First-principles data

[LAK] Ti-Rh-Pd-Sn compound TiRhPdSn (space group F4̄3m, no. 216), at 15 GPa: D(E) averaged from about 0.2 eV below to about 0.2 eV above EF = 0.725 states/eV per atom, mean Fermi velocity ⟨vF⟩ = 2.911 10⁵ m/s
[BLYP] gallium aluminum phosphide Ga₂Al₃P₅ (space group R3m, no. 160): effective mass of electrons = 0.15 m_e
[DFT (PBEsol)] strontium calcium silicide SrCaSi (space group Pnma, no. 62), -1% biaxial strain in the (001) plane: strain energy = 1.310 meV atom⁻¹, ⟨σ∥⟩ (tension positive) = -0.682 GPa
[DFT (PBEsol)] Zr-Zn-In compound ZrZn₂In (space group P4/mmm, no. 123): elastic constant C13 = 68.95 GPa, elastic constant C33 = 162.2 GPa, elastic constant C44 = 71.70 GPa, Poisson's ratio (Voigt–Reuss–Hill average) = 0.243, longitudinal sound velocity vl (polycrystalline) = 4.921 km/s, aggregate shear-wave velocity VS = 2.865 km/s
[Stillinger-Weber (force field)] zinc blende HgSe (space group F4̄3m, no. 216), +4.5% biaxial strain in the (001) plane (remark: without LO-TO splitting): highest optical phonon frequency at Γ = 210 cm⁻¹; vs measured: unstrained HgSe (F-43m): highest zone-centre phonon = 133 cm⁻¹ (90 K, Raman scattering)
[r2SCAN meta-GGA] GeSi5 (space group Cm), +2.4% biaxial strain in the (001) plane: computed energy band gap = 0.62 eV
[PBE+D3] cubic K₂SiF₆, -1.6% uniaxial strain along [001]: strain energy = 0.563 meV atom⁻¹, stress along the uniaxial loading direction (positive for tension) = -0.373 GPa
[PBE+D3(BJ)] HfTiI8 (space group P2): directional harmonic mean hole mass ⟨1/mh*⟩⁻¹ = 0.565 m_e
[DFT (PBEsol)] Ba6In2NF (space group Fm-3m): computed energy band gap = 0.00 eV
[r2SCAN meta-GGA] potassium barium fluoride KBaF₃ (space group Pm3̄m, no. 221): E_f = -3.17 eV/atom
[DFT (PBE)] Lu-Mn-Pb compound LuMn₆Pb₆ (space group P6/mmm, no. 191): net magnetic moment μ = 1.45 μB per atom
[DFT (PBEsol)] NiSi2 (space group Fm-3m), +3% biaxial strain in the (111) plane: V/N = 13.5 Å^3/atom; vs measured: unstrained NiSi2 (Fm-3m): volume = 13.17 Å³/atom (diffraction)